Computed values

We ran GFN1-xTB (tight binding) on h-BN (+2% uniaxial strain along [11-20], other dimensions held) and found that its theoretical bandgap energy is 3.27 eV. In experiments on unstrained BN (hexagonal, P63/mmc), the band gap is 6.4 eV (approximate). When VCoNiSi6 in #107 (+3% biaxial strain in the (001) plane, other dimensions held) is calculated with revTPSS, the theoretical bandgap energy is 0.00 eV. We ran GW (G0W0@PBE) on HfTiO4 in #109 and found that its theoretical bandgap energy is 3.89 eV. Experiment gives HfTiO4 (orthorhombic, Pbcn) an optical gap of 3.42 eV (film, annealed, indirect allowed transition, XPS Hf:Ti 0.38:0.62, optical absorption). We ran HSE06 on HfZr2TiO8 in Pm (-1.5% biaxial strain in the (010) plane) and found that its theoretical bandgap energy is 4.65 eV. We ran LDA on rutile-type SiO2 and found that its theoretical bandgap energy is 5.05 eV. Experimentally, it has an optical gap of 8.75 eV (single crystal, 290 K, optical absorption threshold). We ran HSE06 on Sc8InGaN10 in P-1 and found that its theoretical bandgap energy is 1.64 eV. We ran r2SCANh on α2-Ti3Ga (+0.75% biaxial strain in the (0001) plane) and found that its theoretical bandgap energy is 0.00 eV. When Sn3SiS2Se6 in #164 (on the lattice of Sn3GeS2Se6) is calculated with PBE+D3(BJ), the theoretical bandgap energy is 0.28 eV.